Formula  Space group  Case  lab value  Method  Remark  Result
Ca2Br3Cl  Pm  -  -  DFT-PBEsol  -  shear sound speed (polycrystalline) 1.834 km s⁻¹; Debye temperature (elastic) 194.3 K
tetragonal ThNi₂B₂C  I4/mmm  Fe substitutional on Ni, 1-in-10 replacement  -  DFT-PBEsol  -  density of states within about 0.4 eV of the Fermi energy 0.495 states/eV per atom
orthorhombic ThTiB₄  Cmmm  C substitutional on B (site 2 of 3), 12.5% C substitution  -  TPSS  -  density of states within about 0.4 eV of the Fermi energy 0.264 states/eV per atom
3R-NbS₂  -  two-dimensional crystal, layer count 2  -  rev-vdW-DF2  -  workfunction 6.25 eV
monoclinic HfZrSe₄  C2/m  -  -  r²SCAN+D3(BJ)  doubtful  conduction-band effective mass 0.49 m_0
Sn2GeSi5  Cm  -  -  GFN1-xTB (tight binding)  -  compression modulus 48 GPa
trigonal CdSiCS (112̄0)  P3m1  t_film = 6.7 Å  -  DFT-PBEsol  -  IP 4.88 eV
tetragonal Ta₂Co  I4/mcm  -  volume = 15.49 Å³/atom (diffraction)  PET-MAD-S 1.6 (machine-learned potential)  -  average volume per atom 15.3 Å³ per atom